{"compound": "InAlN2", "space_group": "P3m1", "system": "+1% biaxial strain in the (0001) plane", "method": "HSEsol", "calculated minimum vertical band gap [eV]": 1.919, "experiment": "Al0.5In0.5N (alloy, wurtzite, P63mc): optical gap 2.56 eV (film, sputtered on sapphire, degenerate n-type 10^20-10^21 cm-3, Burstein-Moss shifted)"}
{"compound": "In5AlP2Sb4", "space_group": "P3m1", "method": "DFT-PBE", "average volume per atom [A^3/atom]": 31.9}
{"compound": "ReSTe", "system": "nanosheet, on the lattice of WSTe", "method": "WC", "near-Fermi-level density of states (DOS, window half-width ≈ 0.2 eV) [states/eV per atom]": 1.013}
{"compound": "Ag3CuCo2Sn2", "space_group": "Amm2", "system": "+3% uniaxial strain along [100]", "method": "DFT (LDA)", "near-Fermi-level density of states (DOS, window half-width ≈ 0.2 eV) [states/eV per atom]": 0.855, "electron spin polarization in an energy window around EF [%]": -50.31, "max. atomic spin moment ms [μ_B]": 1.057}
{"compound": "MnS", "space_group": "Cmc21, orthorhombic", "method": "DFT-PBEsol", "max. atomic spin moment ms [μ_B]": 3.776, "experiment": "MnS (α, Fm-3m): ordered moment 5 μB (for Mn, 4.2 K)"}
{"compound": "Pt2Al3", "space_group": "P-3m1, trigonal", "method": "optB86b-vdW", "near-Fermi-level density of states (DOS, window half-width ≈ 0.2 eV) [states/eV per atom]": 0.175}
{"compound": "AuInSbCl", "space_group": "Pmn21, orthorhombic", "method": "MACE-MPA-0 (machine-learned potential)", "remark": "doubtful: it includes the strain energy of another functional's geometry", "heat of formation [eV per atom]": -0.24}
{"compound": "InTe", "space_group": "Pnnm, orthorhombic", "method": "PBEsol+D3", "calculated Eg [eV]": 0.00, "experiment": "InTe (tetragonal TlSe-type, I4/mcm): band gap 0.4 eV (77 K, scanning tunnelling spectroscopy)"}
{"compound": "ordered In0.75Ga0.25N", "space_group": "Pm, monoclinic", "method": "DFT (r2SCAN)", "average of the 4 shortest interatomic distances from the Ga site [angstrom]": 1.998}
{"compound": "HfMoCN", "space_group": "R3m, rhombohedral", "method": "optB88-vdW", "near-Fermi-level density of states (DOS, window half-width ≈ 0.2 eV) [states/eV per atom]": 0.399, "Fermi velocity averaged over the Fermi surface [10⁵ m/s]": 4.947}
{"compound": "VAsCl", "space_group": "Amm2, orthorhombic", "system": "-2.4% uniaxial strain along [001], other dimensions held", "method": "PBE+D3(BJ)", "near-Fermi-level density of states (DOS, window half-width ≈ 0.4 eV) [states/eV per atom]": 0.670, "max. atomic spin moment ms [μ_B]": 1.205, "ΔE vs. the undeformed cell [meV atom⁻¹]": 4.170, "uniaxial stress σ (positive in tension) [GPa]": -3.282}
{"compound": "NbSe2", "system": "nanosheet, -1% uniaxial strain along a shortest lattice vector", "method": "WC", "vacuum work function [eV]": 5.62}